DFT results

Q: What does r2SCAN+rVV10 give for LiCuVO₄ (lithium copper vanadate) (space group Imma)?
A: The E_coh is 5.22 eV per atom.

Task: estimate the BLYP result for PbFeO(BO3) (space group Pnma).
Answer: volume per atom 13.9 A^3/atom
When PbFeO(BO3) (Pnma) is measured, the volume is 12.39 Å³/atom (293 K, diffraction).

Task: estimate the r2SCANh result for CoTiO3 (space group R-3) (on the r2SCAN+U structure).
Answer: calculated E_gap 2.94 eV
Measurements on CoTiO3 (R-3) find a band gap of 2.28 eV.

Task: estimate the LAK result for 1T-titanium(IV) selenide.
Answer: bulk elastic modulus 31 GPa